{"formula": "ordered AlAs0.75Sb0.25", "sg": "Pmm2", "case": "at p = 6 GPa", "xc": "r2SCAN meta-GGA", "average volume per atom [Å³ per atom]": 23}
{"formula": "WNb4", "sg": "I4/m", "case": "+1.5% (001) biaxial strain", "xc": "HSE12", "average volume per atom [Å³ per atom]": 17}
{"formula": "SnMg2GeAs4", "sg": "I-4", "xc": "WC", "average volume per atom [Å³ per atom]": 27}
{"formula": "Al3Ga4P7", "sg": "R3m", "xc": "PET-OMAD-S (machine-learned potential)", "average volume per atom [Å³ per atom]": 20}
{"formula": "dicopper tin trisulfide", "sg": "Imm2", "case": "at p = 12 GPa", "xc": "DFT (PBEsol)", "average volume per atom [Å³ per atom]": 17, "experiment": "Cu2SnS3 (Cc) at ambient pressure: volume = 20.11 Å³/atom (diffraction)"}
{"formula": "Rb2PdS2", "sg": "Immm", "case": "+0.5% uniaxial strain along [100]", "xc": "r2SCAN meta-GGA", "average volume per atom [Å³ per atom]": 27}
{"formula": "Al2In3P4Sb", "sg": "R3m", "xc": "HSE06 hybrid DFT", "average volume per atom [Å³ per atom]": 25}
{"formula": "BeCd2Te3", "sg": "Cmc21", "xc": "PET-OMat-S+D3(BJ) (machine-learned potential)", "average volume per atom [Å³ per atom]": 30}
{"formula": "GaHg2NaS4", "sg": "I-42m", "xc": "HSE06 hybrid DFT", "average volume per atom [Å³ per atom]": 25}
{"formula": "NbTiF6", "sg": "Fm-3m", "xc": "r2SCAN meta-GGA", "average volume per atom [Å³ per atom]": 16}
{"formula": "AlInCu2SeS3", "sg": "P1", "xc": "DFT-LDA", "average volume per atom [Å³ per atom]": 20}
{"formula": "Ga2AlInSb4", "sg": "I-4", "xc": "PET-OMAD-S+D3(BJ) (machine-learned potential)", "average volume per atom [Å³ per atom]": 29}
{"formula": "Ga4GeSb2Te", "sg": "I-42m", "xc": "HSE06 hybrid DFT", "average volume per atom [Å³ per atom]": 28}
{"formula": "Cd3Pt2Sr", "sg": "P6/mmm", "xc": "SevenNet-l3i5 (machine-learned potential)", "average volume per atom [Å³ per atom]": 23}
{"formula": "tantalum arsenide", "sg": "P-62m", "xc": "r2SCAN meta-GGA", "average volume per atom [Å³ per atom]": 20}
{"formula": "LaK2RbCl6", "sg": "R3", "case": "+3% [0001] uniaxial strain", "xc": "PET-MAD-S 1.6 (machine-learned potential)", "average volume per atom [Å³ per atom]": 36}
{"formula": "beta-tellurium trioxide", "case": "-2% (0001) biaxial strain", "xc": "r2SCAN meta-GGA", "average volume per atom [Å³ per atom]": 11, "experiment": "unstrained TeO3 (R-3c): volume = 11.27 Å³/atom (diffraction)"}
{"formula": "SnSr", "sg": "Cmcm", "xc": "MACE-MPA-0 (machine-learned potential)", "average volume per atom [Å³ per atom]": 35, "experiment": "volume = 33.92 Å³/atom (diffraction)"}
{"formula": "SnS2", "sg": "R-3m", "xc": "optB88-vdW", "average volume per atom [Å³ per atom]": 24}
{"formula": "AgAsSe", "sg": "P-3m1", "xc": "OFR2", "average volume per atom [Å³ per atom]": 25}
{"formula": "In2AgBa", "sg": "R3m", "xc": "r2SCAN meta-GGA", "average volume per atom [Å³ per atom]": 31}
{"formula": "SrAg2Sn3", "sg": "P6/mmm", "xc": "r2SCAN meta-GGA", "average volume per atom [Å³ per atom]": 26}
{"formula": "Mg3Ba2Ge", "sg": "R-3m", "xc": "r2SCAN meta-GGA", "average volume per atom [Å³ per atom]": 30}
{"formula": "ordered Mg0.8Zn0.2O", "sg": "Immm", "case": "at p = 4 GPa", "xc": "PET-OMAD-S (machine-learned potential)", "average volume per atom [Å³ per atom]": 9}
{"formula": "Ni5Ti", "sg": "Cmmm", "case": "-1% [001] uniaxial strain", "xc": "MACE-MPA-0 (machine-learned potential)", "average volume per atom [Å³ per atom]": 11}
{"formula": "SrIr2O6", "sg": "P-31m", "xc": "MACE-MPA-0 (machine-learned potential)", "average volume per atom [Å³ per atom]": 15}
{"formula": "beta-arsenic(III) telluride", "xc": "HSE06+D3(BJ)", "average volume per atom [Å³ per atom]": 26, "experiment": "As2Te3 (C2/m): volume = 28.35 Å³/atom (300 K, diffraction)"}
{"formula": "SnMgPb2Te4", "sg": "R3m", "xc": "CHGNet 0.3.0 (machine-learned potential)", "average volume per atom [Å³ per atom]": 33}
{"formula": "Be2SrP2", "sg": "I4/mmm", "xc": "MACE-MPA-0 (machine-learned potential)", "average volume per atom [Å³ per atom]": 17}
{"formula": "Mg4RbSb3", "sg": "P4/mmm", "xc": "optB86b-vdW", "average volume per atom [Å³ per atom]": 31}
{"formula": "CdBe5S4Te2", "sg": "P3m1", "xc": "HSE06 hybrid DFT", "average volume per atom [Å³ per atom]": 19}
{"formula": "AlBAs2", "sg": "R3m", "xc": "r2SCAN meta-GGA", "average volume per atom [Å³ per atom]": 18}